DFT results

We ran LDA on W2MoReSe8 in Pmm2 and found that its volume per atom is 19.4 Å³/atom.

We ran revPBE on Ba2SrTi3O9 in Cmmm (under biaxial strain of +1% in the (001) plane) and found that its calculated minimum direct band gap is 2.000 eV.

We ran GW (G₀W₀@PBE) on SnGeSi6 in P-42m (pressurized to 2 GPa) and found that its calculated minimum direct band gap is 0.514 eV.

When wurtzite AlN in P63mc (-1% uniaxial strain along [0001]) is calculated with GGA-PBE, the calculated minimum direct band gap is 4.045 eV. In the lab, unstrained AlN (2H, P63mc) shows a band gap of 6.05 eV (direct).

When Li3As in Fm-3m is calculated with r²SCAN+D3(BJ), the volume per atom is 13.8 Å³/atom. In the lab, Li3As (P63/mmc) shows a volume of 16.27 Å³/atom (diffraction).

We ran GGA-PBEsol on Zr8N5 in P-4m2 and found that its density of states N(E) averaged over approximately EF ± 0.4 eV is 0.488 states/eV per atom.

When RbScO2 in R-3m is calculated with LDA, the frequency of the lowest Γ-point optical mode (negative values denote imaginary frequencies) is 97.24 cm^-1.

We ran r²SCAN on CoNi2Al3 in P4/mmm (under biaxial strain of -1% in the (001) plane) and found that its total magnetic moment per atom is 0.09 μB per atom.

We ran HSE06@PBE on MgZn5O6 in Cm and found that its calculated band-gap energy is 2.93 eV.

We ran PBEsol+U on tetragonal SrTiO3 in I4/mcm (+2% uniaxial strain along [001], other dimensions held) and found that its E_strain is 4.498 meV atom⁻¹ and its uniaxial stress (+ tensile, − compressive) is 6.159 GPa.

We ran GGA-PBE on Na3SeS2 in P4/mmm and found that its calculated band-gap energy is 0.00 eV.

When Mn3TeO6 in R3 is calculated with GGA-PBEsol, the total magnetic moment per atom is 0.50 μB per atom.

We ran GGA-PBEsol on InAlO3 in R3c and found that its me* is 0.28 m₀.

When IrAl3 in P63/mmc is calculated with GGA-PBE, the density of states N(E) averaged over approximately EF ± 0.2 eV is 0.240 states/eV per atom.

We ran PW91 on TaNb2Ru3 in P4/mmm and found that its density of states N(E) averaged over approximately EF ± 0.2 eV is 1.031 states/eV per atom.

When FePtNi2 in F-43m is calculated with SevenNet-0 (machine-learned potential), the formation energy from the elements is -0.08 eV/atom.